Simulation summary

Within r2SCAN+rVV10, orthorhombic N$_{6}$O$_{14}$Zn in Fdd2 is found to have a mean Bader basin volume (Zn) of 9.4 Å³, a mean Bader basin volume (N) of 6.8 Å³ and a mean Bader basin volume (O) of 14.5 Å³.
Within DFT (r2SCAN), rhombohedral Be$_{2}$Ni$_{3}$Si$_{2}$ in R3m is found to have a permittivity at 633 nm (ε1) of -8.9 and a permittivity at 633 nm (ε2) of 12.
Within DFT (r2SCAN), tetragonal Ca$_{2}$CuPd$_{3}$Si$_{4}$ in P-4m2 is found to have a bulk modulus of 110 GPa.
cubic Fe$_{2}$MgO$_{4}$ in Fd-3m was studied in r2SCAN+U, where its bulk modulus equals 174 GPa. Measurements on it find a bulk modulus of 182 GPa (inverse spinel, powder).
Within r2SCAN+U, cubic Mo$_{2}$O$_{4}$Zn in Fd-3m is found to have a magnetic moment of 0.0 μB/atom.
monoclinic Cu$_{2}$HgSSiTe$_{3}$ in Cm was studied in r2SCAN+rVV10, where its field gradient Vzz (S) equals 9.29 ×10²¹ V/m², its field gradient's asymmetry (S) equals 0.04, its quadrupole coupling size (S) equals 15.6 MHz and its highest NQR line (S) equals 7.80 MHz.
Fr4RbHg3F12 in Im-3m was studied in DFT (r2SCAN), where its states at the Fermi level equals 0.26 per eV per atom.
hexagonal Hf$_{3}$Nb$_{2}$Sn$_{3}$ in P6$_{3}$/mcm was studied in DFT (r2SCAN), where its plasma frequency equals 2.35 eV, its rms Fermi velocity equals 2.62 ×10⁵ m/s, its resistivity times mean free path equals 25.5 ×10⁻¹⁶ Ω m², its lowest plasma frequency equals 2.03 eV, its highest plasma frequency equals 2.89 eV and its resistivity times mean free path along best axis equals 19.7 ×10⁻¹⁶ Ω m².